Computed values

At the PBEsol+U level, NaZnAsO4 [I-4, no. 82] shows a computed direct gap E_g,dir of 3.584 eV.

At the DSH level, KLiSeO4 [F-43m, no. 216] shows a computed direct gap E_g,dir of 9.139 eV.

At the mBEEF level, Ba4SbTe2Cl [I4/mmm, no. 139] (on the lattice of Sr4SbTe2Cl) shows a computed direct gap E_g,dir of 0.718 eV.

At the N12-SX level, MgCd4Te5 [I-4m2, no. 119] shows a computed direct gap E_g,dir of 1.810 eV.

At the DD-r²SCANH level, CdHgZn2S4 [Cm, no. 8] (at 6 GPa) shows a computed direct gap E_g,dir of 2.599 eV.

According to PBEsol, Ba5AsP7 [Cm, no. 8] (on the lattice of Ca5AsP7) (remark: doubtful: the gap is so narrow that the bands may be crossed or inverted) has a computed direct gap E_g,dir of 0.139 eV.

At the rev-vdW-DF2 level, Cs3Ag2Br [P4/mmm, no. 123] (on the lattice of Cs3Ag2I) shows a computed direct gap E_g,dir of 1.108 eV.

Measurements on unstrained SiC (cubic, F-43m) find a smallest direct gap of 6.0 eV (300 K). According to LC-ωPBE, SiC [Imm2, no. 44] (+1.6% biaxial strain in the (100) plane) has a computed direct gap E_g,dir of 7.748 eV.

According to DD-PBE0, FrLi3S2 [P-3m1, no. 164] (+1% biaxial strain in the (10-10) plane) has a computed direct gap E_g,dir of 5.128 eV.

According to mBJ, MgCdGe2As4 [I-4, no. 82] (+2% uniaxial strain along [100]) has a computed direct gap E_g,dir of 1.040 eV.

At the LDA level, LiAgTa2S6 [R3, no. 146] shows a computed direct gap E_g,dir of 0.773 eV.

According to HSE06, BaTl2Te4 [Cccm, no. 66] has a computed direct gap E_g,dir of 0.969 eV.

As measured, unstrained SnSe (orthorhombic (GeS-type, Pnma)) has a smallest direct gap of 1.07 eV (single crystal, 20 K, photoreflectance). According to HSE06, SnSe [P3m1, no. 156] (-2.4% biaxial strain in the (0001) plane) (remark: doubtful) has a computed direct gap E_g,dir of 1.935 eV.

At the HSE06 level, alpha-SrSiO3 [C2/c, no. 15] (+3.6% biaxial strain in the (001) plane) shows a computed direct gap E_g,dir of 6.245 eV.

At the DD-r²SCANH level, AuAlS2 [C2/c, no. 15] (-1.5% biaxial strain in the (001) plane) shows a computed direct gap E_g,dir of 2.312 eV.

At the r²SCAN0 level, Rb2PdO2 [Cmc21, no. 36] (on the lattice of K2PdO2) shows a computed direct gap E_g,dir of 4.362 eV.

According to ωB97X, KAgTe [P-6m2, no. 187] has a computed direct gap E_g,dir of 5.414 eV.

At the DD-PBE0 level, MgCdZn2S4 [I-42m, no. 121] (+1.5% uniaxial strain along [110], other dimensions held) shows a computed direct gap E_g,dir of 3.426 eV.

At the rVV10 level, CuAgAl2C2O2Cl8 [P1, no. 1] (-1.5% uniaxial strain along [010]) shows a computed direct gap E_g,dir of 3.435 eV.

At the PBEsol0 level, TaRhGe [F-43m, no. 216] shows a computed direct gap E_g,dir of 2.969 eV.

According to Hartree-Fock, GaBi3Se3Te3 [Pm, no. 6] has a computed direct gap E_g,dir of 5.544 eV.

At the GW (G0W0@r²SCAN) level, Zn5SeTe4 [I-4, no. 82] shows a computed direct gap E_g,dir of 2.393 eV.

According to rVV10, ZrSHCl [R3m, no. 160] (-2.4% uniaxial strain along [1-100]) has a computed direct gap E_g,dir of 2.120 eV.

According to GW (G0W0@r²SCAN), YAl2CNO [R-3m, no. 166] has a computed direct gap E_g,dir of 2.013 eV.